Computed values

rubidium magnesium iron hydride (Rb$_{2}$MgFeH$_{6}$) (P$\bar{3}$m1), (11$\bar{2}$0) slab, 9.0 Å film
functional: HSE12s
computed band gap E$_{g}$: 2.69 eV

Mg2Ga4SnGeN8 (Amm2)
functional: r²SCAN
E$_{onset}$ (α = 10 μm⁻¹): 3.392 eV
reflectance at 589 nm: 18.68 %
real refractive index (589 nm): 2.509
extinction coefficient k at 589 nm: 0.167
real refractive index (193 nm): 2.523
extinction coefficient k at 193 nm: 1.222

RbO$_{4}$Br (Pnma)
functional: HSE
V/N: 19.2 A^3/atom

Nb-Sn compound NbSn$_{2}$ (I4/mmm), (100) slab, 5.4 Å film
functional: PET-MAD-S 1.6 (machine-learned potential)
E$_{surf}$: 1.20 J m⁻²

Nb-Ru compound Nb$_{3}$Ru, (010) slab, about 9 Å thick ({110} on the underlying cubic axes), with Ta for the outermost Nb
functional: GGA-PBEsol
WF: 4.67 eV

cadmium mercury telluride (CdHg$_{2}$Te$_{3}$) (P3m1), gallium-on-mercury substitution (Ga$_{Hg}$) (site 3 of 4), 1 in 12
functional: r²SCAN
remark: doubtful
substitution energy: 0.03 eV

Ti-Au compound Ti$_{3}$Au$_{5}$ (P4/mmm), (110) slab, 12.0 Å film
functional: GGA-PBEsol
E$_{surf}$: 1.46 J m⁻²

V-Mn-Ni compound VMnNi$_{14}$ (P4/mmm), neutral boron interstitial (B$_{i}$), 32-atom cell, from the pure elements
functional: r²SCAN+rVV10
remark: doubtful: it includes the strain energy of another functional's geometry
E$_{form}$: 0.11 eV

In6Al5GeP10Sb2 (Cm), close pair
functional: GGA-PBEsol
density of states within about 0.4 eV of the Fermi energy: 0.140 states/eV per atom

PtCu (I41/amd), (001) surface, 3.8 Å film
functional: HSE
computed band gap E$_{g}$: 0.00 eV

indium zirconium iodide (In$_{2}$ZrI$_{6}$) (R$\bar{3}$)
functional: HISS
computed E$_{g}$ (direct): 2.255 eV

Mg2Zn3S4Se (Cm), (010) surface, 5.9 Å film
functional: OFR2
electron affinity: 3.20 eV

Ti-In compound Ti$_{3}$In, (10$\bar{1}$0) slab, about 10 Å thick
functional: HSE
computed band gap E$_{g}$: 0.00 eV

rubidium gold oxide (Rb$_{5}$Au$_{3}$O$_{2}$) (Pbam), (100) slab, 11.0 Å film
functional: r²SCAN
E$_{surf}$: 0.30 J m⁻²

barium cadmium oxide (BaCdO$_{2}$) (Pnma)
functional: HSE
a-axis lattice constant: 6.175 angstrom
b: 3.658 angstrom
cell length c: 12.01 angstrom
volumetric mass density: 6.900 g/cc
average nearest-neighbor distance: 2.358 angstrom
minimum interatomic distance: 2.236 angstrom
measured: a = 6.168, b = 3.66, c = 11.95 Å (diffraction, on the paper's own axes)

FeAsSe (010) surface (P2$_{1}$/c), 11.6 Å film
functional: r²SCAN+rVV10
remark: doubtful: the gap is so narrow that the bands may be crossed or inverted
computed E$_{g}$ (direct): 0.399 eV
measured: bulk FeAsSe (arsenopyrite type, P21/c): band gap 0.6 eV (ceramic, thermal gap, from resistivity at 600-900 K, resistivity vs temperature)

AuCu2Sn3 (P-3m1), (10-10) surface, 3.6 Å film
functional: HSE
computed band gap E$_{g}$: 0.00 eV

Nb-Rh compound NbRh (Pmma), (001) slab, 14.4 Å film
functional: HISS
remark: doubtful: it includes the strain energy of another functional's geometry
E$_{surf}$: 2.61 J m⁻²

indium mercury telluride (In$_{4}$HgTe$_{3}$) (P2/c), bismuth-on-tellurium substitution (Bi$_{Te}$) (site 2 of 3), 1 in 12
functional: r²SCAN
a-axis lattice constant: 7.605 angstrom
b: 8.816 angstrom
cell length c: 7.599 angstrom
average bond length at the dopant site (6 nearest neighbors): 3.118 angstrom
lattice volume change on a per-atom basis: 0.006 %

Cd2Hg2ZnS5 (Cm), (010) surface, 8.1 Å film
functional: GGA-PBEsol
E$_{surf}$: 0.34 J m⁻²

Ti-Ta-W-Al compound TiTaWAl, (110) slab, about 12 Å thick, with Cu for the outermost Al
functional: SOGGA
WF: 4.60 eV

ordered Mg$_{2}$PdGa$_{0.5}$Al$_{0.5}$ (11$\bar{2}$0) surface (P$\bar{6}$m2), 4.4 Å film
functional: PET-OMAD-S (machine-learned potential)
E$_{surf}$: 1.04 J m⁻²

Y-Co-Pd compound Y$_{4}$Co$_{2}$Pd (C2/m)
functional: r²SCAN
density of states within about 0.4 eV of the Fermi energy: 0.559 states/eV per atom

Mn-Fe-Co compound MnFe$_{3}$Co$_{10}$ (Pm)
functional: r²SCAN
remark: doubtful
V/N: 11.3 A^3/atom

HgZn$_{6}$S$_{5}$Se$_{2}$ (R3m)
functional: GGA-PBEsol
computed largest eigenvalue gap in the neighborhood of the Fermi level: 0.254 eV
computed HOMO-LUMO energy gap ΔE$_{HL}$: 0.254 eV

Ag3F8 (P21/c), Hg substituting for Ag (site 1 of 2), 8.33% Hg
functional: DFT-LDA
density of states within about 0.4 eV of the Fermi energy: 0.299 states/eV per atom

β-gallium(III) selenide (Cc)
functional: CAM-B3LYP
computed largest eigenvalue gap in the neighborhood of the Fermi level: 4.601 eV
computed HOMO-LUMO energy gap ΔE$_{HL}$: 4.601 eV
measured: band gap 2.04 eV (β, 77 K, indirect, electroabsorption)

Zr-Cr-Al compound ZrCr$_{2}$Al$_{4}$ (I4/mmm), (101) slab, 3.9 Å film
functional: r²SCAN
E$_{surf}$: 1.68 J m⁻²

In4AlP2As3 (Imm2), neutral P vacancy (next to 4 In), 30-atom cell
functional: HSE
computed largest eigenvalue gap in the neighborhood of the Fermi level: 0.946 eV
computed HOMO-LUMO energy gap ΔE$_{HL}$: 0.000 eV

TiTaC (R3m), neutral Ti vacancy (site 1 of 2), 24-atom cell, from the pure elements
functional: HSE
remark: doubtful: it includes the strain energy of another functional's geometry
E$_{form}$: 4.31 eV

Ti$_{2}$GaN MAX phase, bismuth-on-gallium substitution (Bi$_{Ga}$), 1 in 8
functional: GAM
density of states within about 0.4 eV of the Fermi energy: 0.468 states/eV per atom

indium gallium aluminum antimonide (InGaAlSb$_{3}$) (P3m1), silicon-on-aluminum substitution (Si$_{Al}$) (site 2 of 2), 25% Si
functional: GGA-PBEsol
remark: doubtful
total spin magnetic moment of the cell: 0.119 μB
maximum local spin moment: 0.040 μB